Calculated properties

Compound, Space group, Case, experiment, Functional, Volume [Å³ per atom]
beta-brass (CuZn), -, -, volume = 12.77 Å³/atom (diffraction), r2SCAN+rVV10, 12.3
double perovskite Sr₂InReO₆, -, -, -, r2SCAN meta-GGA, 13.2
trigonal BaMg₇Zn₄O₁₂, "P3m1, trigonal", -, -, r2SCANh, 10.4
cubic ZrTa₃Ge₄, "Pm3̄m, cubic", ISPIN = 1, -, r2SCAN meta-GGA, 18.4
B2 LaTl, -, -, volume = 30.49 Å³/atom (diffraction), r2SCAN+rVV10, 30.9
orthorhombic Sr₃Ni₂In₃, "Cmcm, orthorhombic", ISPIN = 1, -, r2SCAN meta-GGA, 26.9
LiMgCuAl, F-43m, -, -, DFT (PBEsol), 14.5
Ba2HfS4, I4/mmm, -, -, r2SCANh, 27.6
orthorhombic Sn₂Te₂Se, "Pnma, orthorhombic", -, -, HSEsol, 29.4
tetragonal HfSnO₄, "I4₁/a, tetragonal", -, -, r2SCAN+rVV10, 11.2
monoclinic Zn₃PI₂Br, "Pm, monoclinic", -, -, r2SCAN+rVV10, 27.8
ZrNbAs, Pnma, -, -, r2SCAN meta-GGA, 18.3
orthorhombic Al₆Zr₂₄N₁₃, "Amm2, orthorhombic", ISPIN = 1, -, r2SCAN meta-GGA, 15.7
rhombohedral PbMgO₃, "R3̄, rhombohedral", -, -, r2SCAN meta-GGA, 12.2
monoclinic Mn₄Fe₈Ge₃Si, "C2/m, monoclinic", -, -, r2SCAN meta-GGA, 11.6
chalcopyrite LiInTe₂, -, -, -, HSE06 hybrid DFT, 33.1
monoclinic ZrSnF₆, "P2/c, monoclinic", -, "volume = 13.83 Å³/atom (295 K, diffraction)", r2SCAN meta-GGA, 13.9
AgMg2InSe4, Pmn21, -, -, r2SCAN meta-GGA, 27.2
SrAu2SiSe4, C2221, -, -, r2SCAN+rVV10, 25.2
monoclinic RbLiSnO₂, "C2/m, monoclinic", -, -, r2SCAN+rVV10, 18.3
monoclinic Ca₂ZnWO₆, "P2₁/c, monoclinic", -, -, r2SCAN+U, 11.7
orthorhombic PbTi₂O₅, "Pmmn, orthorhombic", -, -, r2SCAN+rVV10, 12.8
orthorhombic ScAsO₃, "Pnma, orthorhombic", -, -, r2SCAN meta-GGA, 11.9
orthorhombic Cd₃Zn₂TeS₄, "Imm2, orthorhombic", -, -, r2SCAN+rVV10, 24.0